DFT results

According to PBEsol, TaZnGaMg (I$\bar{4}$m2) has an elastic Debye temperature of 325.7 K.
According to HSE06, La$_{2}$H$_{2}$Te$_{2}$SeS (Pm) has a bulk modulus of 28 GPa.
At the PBEsol level, NaAlSi (P-6m2) shows a volume of 23 Å³ per atom. In the lab, NaAlSi (P4/nmm) shows a volume of 21.03 Å³/atom (diffraction).
At the PBEsol+DMFT level, Nb3MoS5Se3 (P3m1) shows a largest lasting moment of a d shell in the paramagnet of 0.244 μB, a largest instantaneous moment of a d shell of 1.755 μB and a mass enhancement of the quasiparticles of 1.159.
According to r2SCAN+SOC, Mo3Sb (Pm-3n) has a volume of 16 Å³ per atom.
According to PET-OMat-S (machine-learned potential), MgHgSe2 (P-4m2) (+2.4% biaxial strain in the (001) plane) has a volume of 29 Å³ per atom.
At the PBEsol level, Ag$_{5}$Sn (C2) (under biaxial strain of -3% in the (100) plane, other dimensions fixed) shows a lowest optical phonon at the zone centre (negative if imaginary) of 75.22 cm⁻¹.
According to PBEsol, Hf2TiN (Cmmm) has a formation energy of -0.9 eV per atom.
At the PBEsol level, MgGe$_{2}$Zn$_{2}$O$_{5}$ (R3m) shows an electron effective mass of 0.88 electron masses.
At the rSCAN level, BaMgIn3 (I-4m2) shows a calculated band gap of 0.0 eV.
At the r2SCAN level, RbHgAuS$_{2}$ (Cmme) shows a formation energy of -0.6 eV per atom.
According to HSEsol, Li$_{2}$GaScO$_{4}$ (I$\bar{4}$) (constrained to the Li$_{2}$GaAlO$_{4}$ lattice) (remark: without LO-TO splitting) has a highest zone-center phonon of 731 cm⁻¹.